Simulation summary

Ti3PdPt2In2Al in Amm2 was studied in DFT (r2SCAN), where its avg. Bader vol. (Ti) equals 11.0 Å³, its avg. Bader vol. (Pd) equals 22.4 Å³, its avg. Bader vol. (Pt) equals 25.4 Å³, its avg. Bader vol. (In) equals 18.8 Å³ and its avg. Bader vol. (Al) equals 8.1 Å³.

YMoB4 in Pbam was studied in DFT (r2SCAN), where its bulk modulus B equals 221 GPa.

Ba2Ag12Al5 in R-3m was studied in DFT (r2SCAN), where its heat of formation equals -0.16 eV atom⁻¹.

Ca2Zr2BiSb in P4mm was studied in r2SCAN+rVV10, where its interband contribution to ε2 at 0.5 eV equals 1.1, its interband contribution to ε2 at 0.75 eV equals 5.7, its interband contribution to ε2 at 1 eV equals 9.8, its interband contribution to ε2 at 1.25 eV equals 16, its interband contribution to ε2 at 1.5 eV equals 18 and its interband contribution to ε2 at 2 eV equals 8.9.

Within r2SCAN+U, AgCdFeF6 in P42nm is found to have a Fe–F nearest-neighbor distance of 1.94 Å, a Cd–F nearest-neighbor distance of 2.21 Å and an Ag–F nearest-neighbor distance of 2.35 Å.

WMoNiP3 in C2/m was studied in DFT (r2SCAN), where its σ_abs/V for a small spherical nanoparticle in water at λ = 400–700 nm equals 13 μm²/μm³ and its σ_abs/V for a small spherical nanoparticle in water at λ = 700–1350 nm equals 4.8 μm²/μm³.

Sc2In2S in R-3m was studied in DFT (r2SCAN), where its unscreened plasma energy of the conduction electrons equals 4.46 eV, its lowest principal unscreened plasma frequency equals 3.25 eV, its lowest-energy plasmon equals 12.51 eV, its LSPR quality factor −ε′/ε″ (λ = 633 nm) equals 0.31, its αs (opaque sample) equals 41 % and its visible light transmittance of a 10 nm film equals 31 %.

Sc3Mn2Co7 in R-3m was studied in DFT (r2SCAN), where its average volume per atom equals 13.8 Å3/atom.

TlBiMgBr6 in P-31c was studied in r2SCAN+rVV10, where its heat of formation equals -1.13 eV atom⁻¹.

Within r2SCAN+rVV10, BaGa2Te4 in I422 is found to have a rigidity modulus of 16.6 GPa, an elastic modulus of 41.2 GPa, a lateral contraction ratio ν of 0.24, a ρ_calc of 5.37 g/cc, a hydrostatic bulk modulus of 26.4 GPa and a universal elastic anisotropy index of 0.26.

Pd(AsF6)2 in P-1 was studied in r2SCAN+rVV10 shifted to the HSE06 gap, where its static refractive index n(0) equals 1.52, its ε∞ equals 2.32, its refractive index n (λ = 589 nm) equals 1.54, its long-wavelength birefringence equals 0.011, its refractive-index anisotropy at 589 nm equals 0.013 and its Vd equals 54.

Within DFT (r2SCAN), MgFeGa in P4/nmm is found to have a hyperbolic window width of 0.00 eV and an average interband dielectric loss factor ε″ over the 800–2500 nm band of 32.

SrPdZn2 in R-3m was studied in DFT (r2SCAN), where its free-carrier plasma frequency equals 5.56 eV, its rms Fermi velocity ⟨v_F²⟩^(1/2) equals 7.61 ×10⁵ m/s, its ρ0λ product equals 13.2 ×10⁻¹⁶ Ω m², its ωp,min equals 3.08 eV, its largest principal plasma frequency equals 6.45 eV and its ρλ product along the best axis equals 10.2 ×10⁻¹⁶ Ω m².

Within DFT (r2SCAN), ZnCr5Se8 in F-43m is found to have a heat of formation of -0.82 eV atom⁻¹.

Ra2US6 in P42/nmc was studied in r2SCAN+rVV10, where its ⟨q_Bader⟩(Ra) equals 1.54 e, its ⟨q_Bader⟩(U) equals 2.10 e and its ⟨q_Bader⟩(S) equals -0.86 e.

Within DFT (r2SCAN), CaNiPt3B in Cmmm is found to have an average volume per atom of 15.4 Å3/atom.

Within DFT (r2SCAN), Ca3IrCu in Pmmn is found to have an avg. Bader vol. (Ca) of 16.2 Å³, an avg. Bader vol. (Ir) of 40.7 Å³ and an avg. Bader vol. (Cu) of 35.7 Å³.

PdInSn3 in C2/m was studied in DFT (r2SCAN), where its heat of formation equals -0.12 eV atom⁻¹.

GaSe2 in Pm was studied in hybrid DFT (HSE06), where its calculated minimum direct band gap equals 0.88 eV and its calculated band-gap energy (incl. SOC) equals 0.81 eV.

Within r2SCAN+rVV10, Ba2Bi2O2S3 in C2/m is found to have a Bi NQCC (absolute value) of 498 MHz, a highest nuclear quadrupole resonance frequency of bismuth of 83.0 MHz, a Vzz(O) of 8.48 ×10²¹ V/m², an oxygen electric field gradient (EFG) asymmetry parameter of 0.08, an O NQCC (absolute value) of 5.25 MHz and a highest nuclear quadrupole resonance frequency of oxygen of 1.57 MHz.

Within DFT (r2SCAN), IrF3 in Fd-3m is found to have a heat of formation of -1.51 eV atom⁻¹. In the lab, Ir2F6 (R-3c) shows a formation enthalpy of -1013 kJ/mol (0 K).

Within DFT (r2SCAN), BaZn in Pm-3m is found to have a position of the reflectivity dip of 660 nm and a dip reflectivity R_dip of 50 %.

Within DFT (r2SCAN), NbSiAs in P4/nmm is found to have an interband contribution to ε2 at 3 eV of 25 and an interband contribution to ε2 at 5 eV of 18.

KYMnS3 in Cmcm was studied in r2SCAN+rVV10, where its avg. Bader vol. (K) equals 21.4 Å³, its avg. Bader vol. (Y) equals 14.3 Å³, its avg. Bader vol. (Mn) equals 12.9 Å³ and its avg. Bader vol. (S) equals 32.8 Å³.